Crystal & Space group & System & Theory & Remark & Result & experimental value \\
\hline
Al3 Zn2 & C2/m, no. 12 & (100) in-plane biaxial strain of +2% & MACE-MPA-0 (machine-learned potential) & - & volume 16.3 Å³ per atom & - \\
InAs (indium(III) arsenide) & P4/mmm, no. 123 & - & GGA-PBEsol & - & formation energy 0.15 eV atom⁻¹ & InAs (F-43m): formation enthalpy = -57.74 kJ/mol (298 K) \\
dhcp copper & - & uniaxial strain ε = +1.5% along [112̄0] & DFT-LDA & - & volume 10.9 Å³ per atom & unstrained Cu (Fm-3m): volume = 11.49 Å³/atom (180 K, diffraction) \\
Cr1 Ge1 Mn1 P1 & Cm, no. 8 & - & MACE-MPA-0 (machine-learned potential) & doubtful: it relaxed to a cell whose proportions differ from the given one's by over 8% & Voigt–Reuss–Hill shear modulus 62.81 GPa; E_VRH 146.4 GPa; Hill-averaged Poisson ratio 0.165; polycrystalline P-wave velocity 4.821 km s⁻¹; speed of sound (shear waves, polycrystal) 3.053 km s⁻¹; Debye temperature (elastic) 425.5 K & - \\
Mo1 Se4 W1 & P6̄m2, no. 187 & - & optB88-vdW & doubtful: it includes the strain energy of another functional's geometry & formation energy -0.59 eV atom⁻¹ & - \\
NiSe₂ (nickel diselenide) & Pa3̄, no. 205 & - & vdW-DF-cx & - & density of states N(E) averaged over approximately EF ± 0.4 eV 0.574 states/eV per atom & - \\
CdSe & P63/mmc & - & DFT-LDA & - & volume 21.8 Å³ per atom & CdSe (P63mc): volume = 28.05 Å³/atom (diffraction) \\
As1 Ga1 P2 S6 & P2₁, no. 4 & - & rev-vdW-DF2 & - & volume 22.2 Å³ per atom & - \\
Al1 In1 P1 Sb1 & P3m1, no. 156 & - & GGA-PBE & - & volume 28.0 Å³ per atom & - \\
TaMo3Se8 & Imm2 & +1% biaxial strain in the (010) plane & PBE+D3(BJ) & - & energy relative to the unstrained structure 2.476 meV/atom; mean in-plane stress (negative in compression) 2.058 GPa & - \\
rutile stannic oxide & - & under biaxial strain of +2% in the (001) plane, other dimensions fixed & GGA-PBE & without LO-TO splitting & ω_max(Γ) 661 cm-1 & unstrained SnO2 (rutile (cassiterite), P42/mnm): highest zone-centre phonon = 773 cm⁻¹ (Raman) \\
c-boron nitride & - & - & MACE-MPA-0 (machine-learned potential) & - & energy difference ΔE with respect to the wurtzite phase -25.37 meV/atom & - \\
Mg1 S2 Se2 Zn3 & P3m1, no. 156 & - & PBE0@PBE & - & calculated minimum direct band gap 3.394 eV & - \\
alpha-cristobalite silicon dioxide & P4₁2₁2, no. 92 & - & MACE-MPA-0+D3(BJ) (machine-learned potential) & - & volume 14.0 Å³ per atom & volume = 14.27 Å³/atom (diffraction) \\
Br1 Cs1 I2 Sn1 & P4/mmm, no. 123 & (001) in-plane biaxial strain of +0.8% & DFT-LDA & - & unit-cell parameter a 6.120 Å; c-axis length 5.629 Å; calculated density 4.609 g/cm3; average nearest-neighbour interatomic distance 3.181 Å; smallest first-neighbour distance of bromine 2.814 Å; d_max from Br to its first coordination shell 2.814 Å & - \\
F4 Mg1 Pb1 & Pmn2₁, no. 31 & - & HSE06@PBE & - & calculated energy band gap 5.84 eV & - \\
Al1 O7 Si2 Y1 & C2, no. 5 & - & r²SCAN & - & me* 0.52 m_e & - \\
Heusler LuCu2In & Fm-3m & +0.75% shear strain between [110] and [001] & DFT-LDA & - & density of states N(E) averaged over approximately EF ± 0.2 eV 0.332 states/eV per atom; mean Fermi speed 7.212 10⁵ m/s & - \\
Br1 Cs4 N1 & P4̄3m, no. 215 & - & GGA-PBEsol & - & calculated density 2.618 g/cm3; average nearest-neighbour interatomic distance 2.892 Å; unit-cell parameter a 7.349 Å; mean first-shell distance at the Cs site 2.747 Å & - \\
Ga1 N2 Sc1 & R3̄m, no. 166 & - & GGA-PBEsol & - & unit-cell parameter a 3.105 Å; c-axis length 14.75 Å; calculated density 5.771 g/cm3; average nearest-neighbour interatomic distance 2.161 Å; smallest first-neighbour distance of scandium 2.200 Å; d_max from Sc to its first coordination shell 2.200 Å & - \\
FeIr6Au & P4/mmm & - & SCAN & - & density of states N(E) averaged over approximately EF ± 0.2 eV 1.094 states/eV per atom; DOS spin polarization near EF 16.89 %; largest atomic spin magnetic moment 3.237 μB & - \\
Al1 Ga2 O6 Sc1 & P1, no. 1 & (100) in-plane biaxial strain of +1% & GGA-PBEsol & - & calculated energy band gap 2.97 eV & - \\
O8 Ti3 V1 & P4̄m2, no. 115 & uniaxial strain ε = -1.5% along [001] & MACE-MPA-0 (machine-learned potential) & - & volume 11.7 Å³ per atom & - \\
Ge1 Se1 Sn1 Te1 & Pmm2, no. 25 & (001) in-plane biaxial strain of +1.5% & r²SCAN & - & volume 29.3 Å³ per atom & - \\
C5 Si3 & P4̄3m, no. 215 & - & PET-OMAD-S (machine-learned potential) & without LO-TO splitting & ω_max(Γ) 911 cm-1 & - \\
Nb1 S2 Sn1 & P6₃/mmc, no. 194 & under 6 GPa & r²SCAN & - & density of states N(E) averaged over approximately EF ± 0.2 eV 0.287 states/eV per atom & - \\
La₂O₂Se (lanthanum oxyselenide) & P3̄m1, no. 164 & (101̄0) in-plane biaxial strain of +1% & DFT-LDA & - & direction-averaged optical dielectric constant 5.724; long-wavelength index of refraction (isotropic average) 2.392 & - \\
wurtzite gallium(III) arsenide & P6₃mc, no. 186 & - & PW91 & - & calculated energy band gap 0.16 eV & GaAs (phase not stated): band gap = 1.42 eV (298 K, direct, intrinsic) \\
Fe2 Ni1 & P3̄m1, no. 164 & - & WC & - & density of states N(E) averaged over approximately EF ± 0.2 eV 0.917 states/eV per atom; mean Fermi speed 3.149 10⁵ m/s; DOS spin polarization near EF -57.97 %; largest atomic spin magnetic moment 2.522 μB; E − E(I4/mmm) 65.30 meV/atom & - \\
Li1 Rb2 S4 V1 & Fddd, no. 70 & - & r²SCAN & - & calculated density 2.632 g/cm3; average nearest-neighbour interatomic distance 2.502 Å; unit-cell parameter a 5.830 Å; b lattice parameter 13.23 Å; c-axis length 23.36 Å; mean distance between the rubidium site and the 8 closest atoms 3.552 Å & a = 5.813, b = 13.083, c = 23.164 Å (diffraction, on the paper's own axes) \\
HfZrSe2Te2 & - & sheet, +1.2% biaxial strain in its plane & revPBE & doubtful & density of states N(E) averaged over approximately EF ± 0.2 eV 0.137 states/eV per atom & - \\
Au1 Rh1 Sn2 Zr2 & R3m, no. 160 & - & PW91 & - & harmonic average of the effective mass of holes over crystal directions 0.573 m_e & - \\